Computed values

MgZnO2 [P3m1], +1.5% biaxial strain in the (0001) plane by rigid-ion Morse (force field) (remark: without LO-TO splitting) → highest Γ-point phonon frequency 626 cm^-1
monoclinic HfSi3C2Ge2 [Pm] by PET-OMat-S (machine-learned potential) (remark: without LO-TO splitting) → highest Γ-point phonon frequency 892 cm^-1
IrNi5Cu2Al8 [Cmmm] by SevenNet-l3i5 (machine-learned potential) (remark: without LO-TO splitting) → highest Γ-point phonon frequency 364 cm^-1
rhombohedral Hg2NBr [R3m], under an applied pressure of 4 GPa by PET-OMat-S+D3(BJ) (machine-learned potential) (remark: without LO-TO splitting) → highest Γ-point phonon frequency 457 cm^-1
cubic Ag2O, +1.6% (110) biaxial strain by r²SCAN (remark: without LO-TO splitting) → highest Γ-point phonon frequency 555 cm^-1 [experiment: unstrained Ag2O (Pn-3m): highest zone-centre phonon = 540 cm⁻¹ (powder, 300 K, far-infrared absorption)]
rhombohedral RhCo3 [R-3m] by PET-OMat-S (machine-learned potential) (remark: without LO-TO splitting) → highest Γ-point phonon frequency 253 cm^-1
PbSrNb2O6 [P4/mmm] by MACE-MPA-0 (machine-learned potential) (remark: without LO-TO splitting) → highest Γ-point phonon frequency 535 cm^-1
tetragonal ordered SrZr0.5Ti0.5O3 [P4mm] by GGA-PBEsol (remark: without LO-TO splitting) → highest Γ-point phonon frequency 810 cm^-1
tetragonal ordered Cd0.5Zn0.5O [P-4m2], -1.2% (001) biaxial strain by GGA-PBEsol (remark: without LO-TO splitting) → highest Γ-point phonon frequency 505 cm^-1
L12 Au3Ni, under an applied pressure of 2 GPa by GGA-PBEsol (remark: without LO-TO splitting) → highest Γ-point phonon frequency 183 cm^-1
MoSSe, isolated sheet by GFN1-xTB (tight binding) (remark: without LO-TO splitting) → highest Γ-point phonon frequency 374 cm^-1
tetragonal Cr2Ga [I4/mmm] by r²SCAN (remark: without LO-TO splitting) → highest Γ-point phonon frequency 380 cm^-1
PbO, sheet by LDA (remark: doubtful: the cell isn't fully relaxed; without LO-TO splitting) → highest Γ-point phonon frequency 501 cm^-1
orthorhombic SnSi2O6 [C222] by GGA-PBEsol (remark: without LO-TO splitting) → highest Γ-point phonon frequency 1165 cm^-1
monoclinic ordered Sc0.5In0.25Al0.25N [C2/m], +2.4% uniaxial strain parallel to [100] by GGA-PBE (remark: without LO-TO splitting) → highest Γ-point phonon frequency 630 cm^-1
orthorhombic NaNO2 [Imm2], +0.8% uniaxial strain parallel to [010] by GGA-PBEsol (remark: without LO-TO splitting) → highest Γ-point phonon frequency 1336 cm^-1 [experiment: unstrained NaNO2 (Imm2): highest zone-centre phonon = 1327 cm⁻¹ (powder, Raman)]
tetragonal NbZn [P4/mmm] by GGA-PBEsol (remark: without LO-TO splitting) → highest Γ-point phonon frequency 255 cm^-1
Pd2CuSn [Pmm2] by MACE-MPA-0 (machine-learned potential) (remark: without LO-TO splitting) → highest Γ-point phonon frequency 190 cm^-1
cubic Ba2ZrPbO6 [Fm-3m] by r²SCAN (remark: without LO-TO splitting) → highest Γ-point phonon frequency 750 cm^-1
monoclinic PtIr3SiGe3 [Pm] by SevenNet-l3i5 (machine-learned potential) (remark: without LO-TO splitting) → highest Γ-point phonon frequency 344 cm^-1
cubic RbMgF3 [Pm-3m], in the unit cell of CsMgF3 by LDA (remark: without LO-TO splitting) → highest Γ-point phonon frequency 348 cm^-1
HfGeO4 [Cmmm] by GGA-PBEsol (remark: without LO-TO splitting) → highest Γ-point phonon frequency 800 cm^-1
Re3Mn3In2C2 [P4mm] by SevenNet-l3i5 (machine-learned potential) (remark: not the ground state; without LO-TO splitting) → highest Γ-point phonon frequency 962 cm^-1
GeSe, isolated sheet, in-plane ε_xx = ε_yy = +2% by PET-OMat-S (machine-learned potential) (remark: doubtful: it relaxed to a cell whose proportions differ from the given one's by over 8%; without LO-TO splitting) → highest Γ-point phonon frequency 236 cm^-1